First-principles data

We ran DFT-r2SCAN on AlScYN3 (C2/c, No. 15) and found that its hole effective mass m_h* harmonically averaged over directions is 0.436 m_0, its Hill shear modulus is 106.8 GPa, its Young's modulus E in the Hill approximation is 270.8 GPa and its highest Γ-point phonon frequency of the simulation cell is 682.4 1/cm.
We ran PBE+D3(BJ) on a 2D sheet of MoSSe (P6_3mc, No. 186) (2-layer-thick film) and found that its hole effective mass m_h* harmonically averaged over directions is 1.138 m_0.
When Be6Te5Se (Cm, No. 8) is calculated with DFT (LDA), the hole effective mass m_h* harmonically averaged over directions is 0.289 m_0, the highest Γ-point phonon frequency of the simulation cell is 529.8 1/cm and the formation energy referenced to the F-43m phases of BeSe and BeTe is 15.26 meV atom⁻¹.
We ran GLLB-SC on δ-GaSe and found that its hole effective mass m_h* harmonically averaged over directions is 0.325 m_0. When GaSe (P63mc) is measured, the hole mass is 1.17 m_e (film, 3 layers, in the basal plane, room-temperature ARPES).
When Ti2N2O (Cc, No. 9) is calculated with DFT-r2SCAN (remark: doubtful), the hole effective mass m_h* harmonically averaged over directions is 1.178 m_0.
When ZnCd2Te3 (Pm, No. 6) is calculated with DFT-r2SCAN, the hole effective mass m_h* harmonically averaged over directions is 0.241 m_0.
When Cs2K2Ag2SbBi (Pm) is calculated with DFT (LDA) (remark: doubtful), the hole effective mass m_h* harmonically averaged over directions is 1.275 m_0.
We ran DFT-PBE on ZrHfO2STe (P2_1, No. 4) and found that its hole effective mass m_h* harmonically averaged over directions is 0.581 m_0.